DFT results

## orthorhombic CsAgSe4 in P2_12_12_1
HSE results
computed band gap: 2.06 eV
measured: band gap = 1.63 eV (optical diffuse reflectance)